cubic barium titanate; optB88-vdW; computed widest gap near the Fermi level: 1.870 eV; computed gap between filled and empty levels: 1.870 eV [observed: band gap = 3.41 eV (thermal gap from high-temperature equilibrium conductivity (above 600 C), conductivity minimum vs PO2)]
(11-20)-oriented rhombohedral ordered MgTe0.25Se0.75 surface in R3m, #160, 10.8 Å film; DFT-PBEsol; ionization potential: 5.7 eV
(001)-oriented beta-manganese monoboride surface, 8.2 Å film; DFT-PBE; density of states within about 0.2 eV of the Fermi level: 0.652 states/eV per atom; spin polarisation near the Fermi level: 30.71 %; largest spin moment on one atom: 2.389 μB
orthorhombic zinc tin oxide (ZnSn2O5) in Cmcm, #63, (001) slab, 10.3 Å film; DFT-PBE; ionization potential: 6.6 eV
cubic GaB3P4 in P-43m, #215; PET-MAD-S 1.6 (machine-learned potential); volume: 14 Å³/atom
wurtzite InN in P63mc, neutral N vacancy, 36-atom cell, N-rich; DFT-PBE; formation energy: 1.3 eV
orthorhombic tantalum niobium silicide (Ta2NbSi6) in C222, #21; DFT-PBE; density of states within about 0.4 eV of the Fermi level: 0.308 states/eV per atom
Ga5NP3As in Imm2, (100) surface, 3.8 Å film; DFT-r2SCAN; surface energy: 0.6 J/m2
monoclinic Ti3Se2O4 in C2, #5; DFT-r2SCAN; computed widest gap near the Fermi level: 1.655 eV; computed gap between filled and empty levels: 1.655 eV
orthorhombic ordered Sn0.5Ge0.5Te in Pmn2_1, #31; rev-vdW-DF2; formation energy: -0.2 eV/atom
2H-WSSe in P63mc; HSE06@PBE; computed band gap: 1.4 eV [observed: WSSe (P3m1): optical gap = 1.9 eV (film, 1 layer, 0 K, photoluminescence)]
tin copper oxide (SnCuO2), Ga(Cu) in a sheet, 25% Ga; BLYP (remark: doubtful: the average over energy may be far from the value at the Fermi level itself, and can even change the other way); density of states within about 0.4 eV of the Fermi level: 0.191 states/eV per atom
C15 Zn2Hf; DFT-PBE (remark: doubtful); density of states within about 0.4 eV of the Fermi level: 0.909 states/eV per atom
W3Fe3Ge2 in Pmmm; DFT-PBEsol (remark: doubtful: it includes the strain energy of another functional's geometry); formation energy: 0.1 eV/atom
(001)-oriented monoclinic ordered Ge0.5Si0.5O2 surface in P2_1, #4, 21.4 Å film; PBE0@PBE; ionization potential: 9.9 eV
titanium tin sulfide (TiSnS4), (110) slab, about 8 Å thick (on the ordered crystal's own axes), with Te for the outermost S; DFT (LDA); ionization potential: 5.7 eV
gallium selenide, 2D sheet; revPBE+D3(BJ); ionization potential: 5.7 eV
xenotime YPO4 in I41/amd, (110) surface, 4.9 Å film; r2SCAN+rVV10; surface energy: 1.2 J/m2
rhombohedral CdPbSSe in R3m, #160; DFT-PBE; electron effective mass: 0.22 m_e
(110)-oriented tetragonal Ru-Co-Al compound RuCoAl2 surface in P4/mmm, #123, 4.1 Å film; DFT-PBEsol; surface energy: 2.6 J/m2
hexagonal niobium tungsten sulfide (NbWS4) in P-6m2, #187, neutral V(Nb), 24-atom cell, from the pure elements; DFT (LDA) (remark: doubtful: it includes the strain energy of another functional's geometry); formation energy: 5.9 eV
orthorhombic palladium nickel indium antimonide (PdNiInSb) in Pmn2_1, #31, (100) slab, 5.5 Å film; DFT-r2SCAN; surface energy: 1.1 J/m2
ZnGeN2 in R3m, (11-20) surface, 8.1 Å film; DFT-PBE; electron affinity: 5.1 eV
(11-20)-oriented beta-copper(I) chloride surface, 3.7 Å film; PET-OMat-S (machine-learned potential); surface energy: 0.1 J/m2